r2SCAN+U run on ZnFeVO₅ in C2/c, monoclinic finished: largest altermagnetic splitting between spin-up and spin-down bands = 0.23 eV, average altermagnetic (AM) splitting of opposite-spin bands = 0.063 eV, stabilization energy of the best altermagnetic state over the best non-altermagnetic state = 1.7 meV per magnetic atom
DFT-HSE06 run on LiNbO3-type PbNiO₃ finished: formation energy = -1.0 eV/atom
DFT-PBEsol run on MgHfZn₂ in I4/mmm, tetragonal finished: net magnetization = 0.0 μB/atom
r2SCAN+U run on CoGaNbO₆ in P321, trigonal finished: maximum magnetic moment on an individual atom = 0.73 Bohr magnetons, magnetization = 0.00 T, min(E_non-FM) − E_FM = -9 meV per magnetic atom
DFT-HSE06 run on CsCuHfS₃ in Pnma, orthorhombic finished: calculated E_g (direct) = 1.51 eV, calculated E_gap with SO coupling = 1.51 eV [lab value: CsCuHfS3 (Cmcm): band gap = 1.7 eV (powder, diffuse reflectance)]
r2SCAN+U run on CuZnV₂O₆ in C2, monoclinic finished: ρ = 4.49 g/cm^3, energy above the convex hull of competing phases = 28 meV per atom
DFT-r2SCAN run on PaFe2Al in Fm-3m, (110) surface finished: surface energy σ = 1.3 J m-2
DFT-r2SCAN run on W₂RuC in Amm2, orthorhombic finished: ρ = 15.71 g/cm^3, energy above the convex hull of competing phases = 129 meV per atom, crystal binding energy relative to isolated atoms = 7.44 eV/atom, DOS(E_F) = 0.41 per eV per atom
r2SCAN+rVV10 run on Ni2TeS in Pmmn finished: net magnetization = 0.0 μB/atom
r2SCAN+U run on Ni2VO4 in Cmmm finished: cell volume per atom = 10 Å^3/atom
r2SCAN+U run on Co₂IrO₄ in Pnnm, orthorhombic finished: magnetization = 0.00 T, min(E_non-FM) − E_FM = -26 meV per magnetic atom
DFT-HSE06 run on Cs₆MgTl₆Sn₆ in R3̄, rhombohedral finished: calculated E_g = 1.1 eV
DFT-r2SCAN run on Ba₂Sb₂O₇ in Imma, orthorhombic finished: formation energy = -2.2 eV/atom
r2SCAN+rVV10 run on CuAuGeSe₃ in P1̄, triclinic finished: cell volume per atom = 24 Å^3/atom
DFT-r2SCAN run on BaAu₃GaS₄ in P4/nmm, tetragonal finished: ρ = 6.55 g/cm^3, energy above the convex hull of competing phases = 251 meV per atom, crystal binding energy relative to isolated atoms = 3.63 eV/atom
DFT-r2SCAN run on Li2Ca3LaNi2N4 in P-4 finished: cell volume per atom = 16 Å^3/atom
r2SCAN+U run on CuNiO2 in Cmme finished: formation energy = -1.0 eV/atom
DFT-r2SCAN run on MnCoAl₂ in Fm3̄m, cubic, no spin finished: calculated E_g = 0.0 eV
HSE06+D3 run on YMnTe₃ in Cmcm, orthorhombic (remark: the magnetic order is undecided) finished: net magnetization = 0.8 μB/atom
DFT-r2SCAN run on Ga7B3 in R-3 finished: cell volume per atom = 16 Å^3/atom
DFT-r2SCAN run on LuTaRu4Sn2 in P4/mmm finished: ρ = 12.57 g/cm^3, energy above the convex hull of competing phases = 65 meV per atom, crystal binding energy relative to isolated atoms = 5.97 eV/atom, DOS(E_F) = 0.07 per eV per atom
DFT-r2SCAN run on Co3B in I-4 finished: anisotropy field μ0H_A (self-consistent r2SCAN) = 0.5 T, κ (magnetic hardness, r2SCAN, self-consistent) = 0.40, self-consistent r2SCAN energy-product limit = 351 kJ/m³, magnetic polarization (J = μ_0M) from r2SCAN = 1.43 T
r2SCAN+U run on ZnNi₂ZrO₅ in Pmma, orthorhombic finished: ρ = 5.87 g/cm^3, energy above the convex hull of competing phases = 70 meV per atom
DFT-r2SCAN run on LiYVO₄ in Cmcm, orthorhombic, species: O2 finished: energy released on O₂ uptake = 6.40 eV per molecule, O₂ uptake by weight in the first reaction step = 3.8 %
DFT-HSE06 run on CsLiMnS₂ in I4̄m2, tetragonal finished: calculated E_g (direct) = 3.90 eV, ρ = 3.51 g/cm^3, energy above the convex hull of competing phases = -30 meV per atom
DFT-r2SCAN run on MgNi3Fe5Cr3O16 in R3m finished: ρ = 5.18 g/cm^3, energy above the convex hull of competing phases = 22 meV per atom, crystal binding energy relative to isolated atoms = 5.28 eV/atom
DFT-r2SCAN run on LaAg₅In₂ in P1, triclinic finished: net magnetization = 0.0 μB/atom
DFT-r2SCAN run on W₃Mn₂B₄ in Imm2, orthorhombic finished: K_0 = 256 GPa
PBEsol+DMFT at 600 K with a fixed double counting, paramagnetic run on Hf4CrNi3As4 in Pm, double counting: fixed, bands: pbesol, kelvin: 600 finished: paramagnetic DMFT band gap = 0.0 eV, DMFT mass enhancement = 2.18, DMFT electronic specific heat coefficient per formula unit = 41.8 mJ/(mol K²), long-time μ_loc (DMFT) = 1.69 Bohr magnetons, DMFT instantaneous local magnetic moment = 2.59 Bohr magnetons
DFT-r2SCAN run on Sc3Fe2Si3 in Cmcm finished: net magnetization = 0.0 μB/atom
DFT-r2SCAN run on Ta3Pt4C in Pm finished: formation energy = -0.7 eV/atom
DFT-r2SCAN run on Ti₂PdAu₃In₂ in P4̄m2, tetragonal finished: calculated E_g = 0.0 eV